Calculations on TaHfS3Te [#156] (external pressure of 0.5 GPa) with r²SCAN+D3(BJ) yield a cell volume per atom of 22.5 Å^3/atom.
With WC, we obtain for W3Mo5 [Cmm2] (+3.6% uniaxial strain along [100]) an electronic DOS in a window of about ±0.2 eV centered on the Fermi energy of 0.638 states/eV per atom.
Calculations on ordered Ge0.25Si0.75O2 [#5] with PBEsol yield a CBM effective mass of 0.59 m_0.
With PBEsol, we obtain for InAl2Bi3 [#156] a compression modulus of 40 GPa.
With HSEsol, we obtain for cubic GeTiO3 a calculated direct gap E_g,dir of 3.123 eV.
With PBEsol, we obtain for Na2PtH6 [#225] ((001)-plane biaxial strain: +2%) an ε_s of 7.3.
With PBE+D3, we obtain for CsBa2PI2 [#187] (applied [0001]–[11-20] shear of +2.25%) a CBM effective mass of 0.32 m_0.
Calculations on TiWCN [#156] (-3% [0001] uniaxial strain) with HSE06 yield a maximum site-projected spin moment of 0.772 μ_B.
Calculations on PtHgSeTe [#123] with PBEsol yield an E_f of -0.01 eV atom⁻¹.
With PBEsol, we obtain for HfWTi2O8 [#47] a cell volume per atom of 11.2 Å^3/atom.
With r²SCAN, we obtain for Ge2HfZrO6 [#107] (external pressure of 6 GPa) a hole effective mass m_h* harmonically averaged over directions of 0.684 m_0.
With PBE+D3(BJ), we obtain for KNa2AuO2 [#107] an E_f of -1.12 eV atom⁻¹.
With Tersoff (force field), we obtain for R8 elemental silicon [#148] a lowest Γ-point phonon frequency excluding acoustic modes (imaginary reported as negative) of 142.5 cm-1.
With LDA, we obtain for ScBiO2Se [#107] a calculated bandgap of 1.27 eV.
With PBEsol, we obtain for wurtzite cadmium monosulfide [#186] (uniaxial [11-20] strain of +2%, laterally clamped) a calculated bandgap of 1.03 eV. Measurements on unstrained CdS (P63mc) find a band gap of 2.42 eV.
Calculations on AuSe2NbO7 [Cmcm] with r²SCAN+D3(BJ) yield a hole effective mass m_h* harmonically averaged over directions of 2.426 m_0.
With r²SCAN+D4, we obtain for Mg3CdZn2Se6 [P3m1] a calculated bandgap of 1.85 eV.
Calculations on 4H diamond (carbon) (-0.8% [0001] uniaxial strain) with PBEsol yield a cell volume per atom of 5.6 Å^3/atom. Measurements on unstrained C (Fd-3m) find a volume of 5.67 Å³/atom (293 K, diffraction).
With rev-vdW-DF2, we obtain for Ti2PtPdSi4 [#6] (+2% [010] uniaxial strain) an electronic DOS in a window of about ±0.2 eV centered on the Fermi energy of 0.421 states/eV per atom.
With r²SCAN, we obtain for Cu3NbS2O2 [#35] an E_f of -0.93 eV atom⁻¹.
Calculations on Al3PAs2 [#156] with PBE+D3(BJ) yield an E_f of -0.46 eV atom⁻¹.
With r²SCAN, we obtain for Ga6AlP2As5 [#160] (-2% [0001] uniaxial strain) a hole effective mass m_h* harmonically averaged over directions of 0.193 m_0, an E(ε) − E(0) of 4.305 meV atom⁻¹ and an axial stress under uniaxial loading (tensile positive) of -3.042 GPa.
Calculations on Hf3GeO8 [#47] with PBEsol yield a calculated bandgap of 1.08 eV.
Calculations on TmCd [#221] (keeping the TmZn lattice) with RPBE yield an average band velocity magnitude at E_F of 0.907 10⁵ m/s, a spin polarisation in the vicinity of the Fermi level of -86.87 % and a maximum site-projected spin moment of 1.390 μ_B.
With r²SCAN, we obtain for InSn [#194] a cell volume per atom of 29.0 Å^3/atom.
With PBEsol, we obtain for W2TeMoO12 [#47] a cell volume per atom of 13.7 Å^3/atom.
With PET-MAD-S 1.6 (machine-learned potential), we obtain for ordered InP0.5Sb0.5 [#115] a compression modulus of 52 GPa.
With WC, we obtain for a 2D sheet of PtSSe (remark: doubtful) an IP of 6.26 eV.
Calculations on Ti2CrN3 [#12] (applied [010]–[001] shear of +4.5%) with PBEsol yield a total magnetic moment per atom of 0.21 μ_B/atom.
Calculations on Heusler TiCo2Sn with r²SCAN yield a compression modulus of 172 GPa.
With PBE, we obtain for ordered Ge0.2Si0.8C [#8] (external pressure of 4 GPa) a cell volume per atom of 10.7 Å^3/atom.
Calculations on Cs2AgBiBr6 [Fm-3m] with PBEsol yield a C44 of 7.28 GPa, a ν (Hill average) of 0.341, a longitudinal wave velocity of the polycrystalline aggregate of 2.806 km s⁻¹, a polycrystalline shear wave velocity of 1.380 km s⁻¹ and an elastic Debye temperature θ_D of 141.0 K. As measured, it has a C44 of 10.1 GPa (single crystal, 293 K, Brillouin light scattering).